Crystal & Space group & System & Method & Remark & Result & experiment \\
\hline
GaSSeTl & - & free-standing 2D crystal & BLYP & - & theoretical lowest direct band-gap energy E_dir 0.405 eV & - \\
AlMo2W & P2/m & ε_biax = +1.6% in the (100) plane & PBE & - & DOS within ~0.2 eV of EF 0.681 states/eV per atom; Fermi-surface average of vF 4.134 10⁵ m/s & - \\
CdPt3 & Pm-3m & - & PBEsol & - & average nearest-neighbor distance 2.813 Å; cell parameter a 3.977 Å; avg. NN distance at the Cd site (12 neighbors) 2.813 Å & a = 3.977 Å (α', ordered Cu3Au type) \\
SSeW & P-3m1 & ε_[1-100] = +2.4%, uniaxial & PET-MAD-S 1.6+D3(BJ) (machine-learned potential) & without LO-TO splitting & highest-frequency Γ mode without LO–TO splitting 413 1/cm & SSeW (Janus 2H-type monolayer, P3m1): highest zone-centre phonon = 423 cm⁻¹ (monolayer, 10 K, Raman) \\
α-lithium gallate & - & ε_[11-20] = -1.2%, uniaxial & PBEsol & - & average electron effective mass 0.40 m_0 & - \\
ordered Re3Sn0.5Ge0.5C & P4/mmm & - & PBEsol & - & cell parameter a 4.089 Å; c-axis lattice parameter 8.183 Å; crystal density 16.17 g/cm^3; average nearest-neighbor distance 2.209 Å & - \\
cubic rubidium sulfide & - & external pressure of 6 GPa & PET-MAD-S 1.6 (machine-learned potential) & - & volume per atom 31.5 Å³/atom & Rb2S (Fm-3m) at ambient pressure: volume = 37.31 Å³/atom (diffraction) \\
GdNi & Cmcm & ε_[001] = -3.6%, uniaxial & PBE & - & longest Gd–X distance (X = first-shell neighbor) 3.058 Å; mean lateral strain ε_lat 1.739 % & - \\
Al2Ga & I4/mmm & - & PBE & doubtful & DOS within ~0.2 eV of EF 0.358 states/eV per atom & - \\
CdPbSe2 & R3m & - & PBE & - & hole eff. mass (directional harmonic avg.) 0.742 m_0 & - \\
hexagonal nickel(II) telluride & - & - & r2SCAN & - & DOS within ~0.2 eV of EF 0.608 states/eV per atom; Fermi-surface average of vF 4.896 10⁵ m/s & - \\
FeB-type titanium monosilicide & Pnma & ε_[010] = -0.8%, uniaxial & r2SCAN & - & cell parameter a 6.534 Å; lattice constant b 3.604 Å; c-axis lattice parameter 4.997 Å; crystal density 4.287 g/cm^3; average nearest-neighbor distance 2.472 Å; minimum distance from Si to its nearest neighbors 2.382 Å & TiSi (Pnma): a = 6.55, b = 3.64, c = 4.99 Å (published cell of synthetic TiSi, on the paper's own axes); unstrained TiSi (FeB type, Pnma): density = 4.34 g/cm³ \\
HfNiSi & F-43m & uniaxial ε_[001] = +2.25%, ε⊥ = 0 & PBEsol & - & lowest zone-centre optic mode frequency (negative when imaginary) 235.0 1/cm & - \\
MgCo6Ge2Si4 & P6/mmm & - & PBE & - & ΔHf -0.37 eV per atom & - \\
B2 MgSc & Pm-3m & -1% uniaxial strain along [110] & r2SCAN+rVV10 & - & volume per atom 23.0 Å³/atom & - \\
ordered Sc0.4In0.2Al0.4N & R-3m & - & PET-MAD-S 1.6 (machine-learned potential) & - & bulk modulus B 221 GPa & - \\